{"formula": "Ba2P2Pb", "sg": "No. 36", "case": "constrained to the Ba2PbAs2 lattice", "xc": "DFT-PBEsol", "remark": "doubtful: the gap is so narrow that the bands may be inverted", "hole eff. mass (directional harmonic avg.) [m0]": 0.318}
{"formula": "CdO6Sn2Zn", "sg": "No. 146", "xc": "DFT-PBEsol", "E_f [eV per atom]": -1.56}
{"formula": "BaO6SrZr2", "sg": "No. 65", "xc": "SevenNet-0+D3(BJ) (machine-learned potential)", "average volume per atom [Å³/atom]": 14.7}
{"formula": "4H-SZn", "case": "-2.25% (0001) biaxial strain", "xc": "PET-OMat-S (machine-learned potential)", "min. optical phonon freq. at Γ (imag. as negative) [cm-1]": 56.20}
{"formula": "LiMg6MnO8", "sg": "No. 123", "case": "+1% (100) biaxial strain", "xc": "DFT-PBEsol", "lattice constant c [Å]": 8.483, "crystal density [g/cm^3]": 3.719, "average nearest-neighbour interatomic distance [Å]": 2.032, "distance from lithium to the closest atom in its first coordination shell [Å]": 2.084, "longest Li bond length in the first coordination shell [Å]": 2.325, "ε_⊥ (normal to the (100) plane) [%]": -0.657}
{"formula": "NiPt2Rh", "sg": "No. 156", "xc": "LAK", "magnetic moment [μB per atom]": 0.78}
{"formula": "CoNi2Si6", "sg": "No. 164", "case": "+1.5% (0001) biaxial strain", "xc": "GFN1-xTB (tight binding)", "strain-induced change in total energy [meV atom⁻¹]": 4.160, "mean in-plane stress (negative in compression) [GPa]": 2.713}
{"formula": "Hf3Si3N8", "sg": "P-6", "xc": "DFT-PBEsol", "calculated bandgap [eV]": 2.11}
{"formula": "L10 FeNi", "sg": "No. 123", "case": "-1% (001) biaxial strain", "xc": "rSCAN", "magnetic moment [μB per atom]": 1.74, "expt.": "unstrained FeNi (alloy, Fm-3m): saturation moment per atom 1.64 μB (magnetic induction)"}
{"formula": "AuCuGe2", "sg": "No. 31", "xc": "DFT-PBEsol", "crystal density [g/cm^3]": 9.716, "average nearest-neighbour interatomic distance [Å]": 2.477, "a [Å]": 4.506, "b-axis length [Å]": 6.486, "lattice constant c [Å]": 4.746, "Cu-site bond length averaged over the 10 nearest neighbours [Å]": 2.850}
{"formula": "antiperovskite Fe3GaN", "case": "ferromagnetic", "xc": "DFT-PBE", "remark": "doubtful: the average over energy may be far from the value at the Fermi level itself, and can even change the other way", "density of electronic states g(E) within roughly 0.4 eV on either side of the Fermi level [states/eV per atom]": 0.870}
{"formula": "AlAsGaP", "sg": "No. 24", "xc": "DFT-PBEsol", "average volume per atom [Å³/atom]": 21.5}